Simulation summary

1. La6Ir3O (#36): DFT (r2SCAN) bulk modulus 64 GPa
2. CuPt3O6 (#65): DFT (r2SCAN) site moments (Cu) 0.58 μB
3. Rh4Zn3Sb (#139): DFT (r2SCAN) states at Fermi level with spin-orbit coupling 0.18 per eV per atom
4. YMg6Al (Amm2): DFT (r2SCAN) permittivity at 633 nm (ε1) -19, permittivity at 633 nm (ε2) 18
5. Sc4Rh7Ge6 (Im-3m): DFT (r2SCAN) shear modulus 93.0 GPa, Young's modulus 235 GPa, Poisson ratio 0.26, density 8.28 g/cm³, hydrostatic bulk modulus 166 GPa, universal anisotropy index 0.01; vs lab value: density 8.269 g/cm³ (U4Re7Si6 type, 293 K)
6. TiOCl (#59): GW (G0W0@r²SCAN) computed least direct gap 1.83 eV, computed band gap with spin-orbit coupling 1.83 eV, quasiparticle weight at valence top 0.68, quasiparticle weight at conduction bottom 0.71; vs lab value: band gap 2.0 eV (orthorhombic FeOCl type, optical spectroscopy), optical gap 2.0 eV (at an unstated temperature, by optical spectroscopy)
7. BaCaCuF7 (P21/c): DFT (r2SCAN) net moment 0.00 μB/atom
8. 6H-PbI2: r²SCAN shifted to the HSE06 gap+SOC refractive index at long wavelengths 2.58, electronic permittivity 6.63, refractive index at 589 nm 3.00, birefringence at long wavelengths 0.087, birefringence at 589 nm 0.265, onset of direct absorption at 1 per μm 2.11 eV; vs lab value: PbI2 (P-3m1): refractive index 2.7, electronic permittivity 6.1 (in the basal plane, infrared reflectivity)
9. Sr3LaCo4O12 (Pm): r²SCAN+U hole mass (along a) 3.0 m_e, hole mass (along b) 4.3 m_e
10. VRh3 (P63/mmc): DFT (r2SCAN) colour CIELAB (L*) 89, colour CIELAB (a*) 0.00, colour CIELAB (b*) 0.00, colour CIELAB (C*) 0.00
11. MoGa5 (#167): DFT (r2SCAN) unscreened plasma energy of free electrons 4.49 eV, least unscreened plasma energy over polarisations 4.36 eV, lowest plasmon 15.36 eV, sunlight absorbed by an opaque piece 44 %, daylight through a 10 nm film 16 %, width of hyperbolic range 0.00 eV
12. SrMgN (Cmcm): r²SCAN+rVV10 (remark: elastically unstable) elastic constant (C44) 13.3 GPa, elastic constant (C55) 42.4 GPa, elastic constant (C66) -7.6 GPa
13. SrIrAl (#57): DFT (r2SCAN) resistivity times mean free path along worst axis 58.8 ×10⁻¹⁶ Ω m²
14. LiNiUSe3 (P21/m): DFT (r2SCAN) resistivity times mean free path along worst axis 427 ×10⁻¹⁶ Ω m², spin polarisation of current 56 %
15. C13H10Cl2N2PtS (#2): r²SCAN+rVV10 mean electron mass 31.00 m_e
16. Eu2ZnP2 (#36): DFT (r2SCAN) interband ε2 (0.5 eV) 11, interband ε2 (0.75 eV) 14, interband ε2 (1 eV) 9.4, interband ε2 (1.25 eV) 5.4, interband ε2 (1.5 eV) 5.6, interband ε2 (2 eV) 3.8